Calculated properties

PET-MAD-S 1.6+D3(BJ) (machine-learned potential) run on trigonal ordered GaTe0.25Se0.5S0.25 [#156] (remark: without LO-TO splitting) finished: highest optical phonon frequency at Γ = 324 cm^-1
GGA-PBEsol run on Mn2FeSSe2 [P3m1] finished: DOS within ~0.2 eV of E_F = 0.628 states/eV per atom, electron spin polarization in an energy window around E_F = -7.79 %, largest atomic spin magnetic moment = 3.687 μ_B
PBE+D3(BJ) run on hexagonal ordered In0.5Ga0.5S0.5Se0.5 [#187] finished: formation energy = -0.55 eV atom⁻¹
LDA run on Bi2SeTe2, sheet finished: harmonic mean of the directional hole effective masses = 0.296 m0
LAK run on Pb4GeSn3 [P2], -2% uniaxial strain along [001] finished: DOS within ~0.2 eV of E_F = 0.139 states/eV per atom
GGA-PBEsol run on TaWAs2 [Pmm2], -1% uniaxial strain along [001] finished: volume = 16.4 Å3/atom
r2SCAN+D3(BJ) run on beta-BiI [C2/m] (remark: doubtful) finished: harmonic mean of the directional hole effective masses = 0.494 m0
MACE-MPA-0 (machine-learned potential) run on rhombohedral O6Sc2SrZr [#155] finished: volume = 13.0 Å3/atom
r2SCAN+rVV10 run on hexagonal NbSe8W3 [#187], +2% isotropic strain within the (0001) plane finished: calculated energy gap = 0.00 eV
MACE-MPA-0 (machine-learned potential) run on Hf2N2O [Cmc21] (remark: doubtful: it relaxed to a cell whose proportions differ from the given one's by over 8%) finished: volume = 17.5 Å3/atom
GGA-PBE run on orthorhombic O8Si3Ti [#71] finished: volume = 8.7 Å3/atom
GGA-PBEsol run on cubic CoMoO6Sr2 [#225] finished: total magnetic moment per atom = 0.30 μB/atom
PET-MAD-S 1.6 (machine-learned potential) run on cubic Pb3Y [#221] finished: isotropic aggregate V_P = 2.441 km/s, v_t (polycrystal) = 0.820 km/s, Debye characteristic temperature from elastic data = 90.65 K
vdW-DF-cx run on monoclinic AgAuPd2 [#12] finished: volume = 15.8 Å3/atom
SevenNet-l3i5 (machine-learned potential) run on monoclinic NaSb [#14] finished: volume = 30.6 Å3/atom; vs measured: volume 29.80 Å³/atom (diffraction)
r²SCAN run on Mg2CdZnO4 [P4/mmm] (remark: doubtful) finished: harmonic mean of the directional hole effective masses = 0.652 m0
Stillinger-Weber (force field) run on trigonal ordered HgS0.5Te0.5 [#156] finished: volume = 29.0 Å3/atom
r2SCAN+D3(BJ) run on HfI2Te2, sheet finished: electron affinity (EA) = 4.10 eV
PET-MAD-S 1.6 (machine-learned potential) run on AsBrZr, sheet, biaxial strain ε_∥ = +2% finished: wavenumber of the lowest-lying optical phonon at the Brillouin zone centre (negative if imaginary) = 89.44 cm^-1
GGA-PBEsol run on orthorhombic BaO6PbZr2 [#25] finished: distance from Ba to its farthest first-shell neighbor = 3.135 Å
PW91 run on orthorhombic Hf3Ni2Si3 [#63] (remark: doubtful: it includes the strain energy of another functional's geometry) finished: formation energy = -0.85 eV atom⁻¹
LDA run on cubic Cl6MoRb2 [#225] finished: volume = 24.5 Å3/atom
HSE06@PBE run on AlInGa6P2As6 [Cm], +2.25% shear strain between [100] and [010] finished: calculated energy gap = 1.41 eV
GGA-PBE run on PdO2 [I41/amd], -1.5% uniaxial strain along [001] finished: strain averaged over the two transverse directions = 0.241 %
PBE+U run on orthorhombic B10Gd2Ni [#55] finished: total magnetic moment per atom = 0.00 μB/atom
GGA-PBE run on anti-CdCl2-type Cs2O [R-3m], -3.6% biaxial strain in the (0001) plane finished: volume = 36.2 Å3/atom; vs measured: unstrained Cs2O (R-3m): volume 33.10 Å³/atom (diffraction)
SevenNet-0 (machine-learned potential) run on Pb2ZrRuO6 [P4/mmm] (remark: without LO-TO splitting) finished: highest optical phonon frequency at Γ = 636 cm^-1
GW (G0W0@LDA) run on CdHgBr2I2 [Pmm2] finished: calculated direct gap E_g,dir = 2.517 eV
PET-OMAD-S (machine-learned potential) run on cubic In3La [#221] finished: volume = 26.0 Å3/atom
SevenNet-l3i5 (machine-learned potential) run on rhombohedral Cd2Li4PbSn [#166] finished: elastic stiffness coefficient c44 = 6.62 GPa
GGA-PBEsol run on hexagonal ORu2Si [#187] finished: volume = 11.7 Å3/atom
HSE06@PBE run on Cs2MgH2F2 [I4/mmm], +3% uniaxial strain along [001], other dimensions held finished: calculated direct gap E_g,dir = 4.867 eV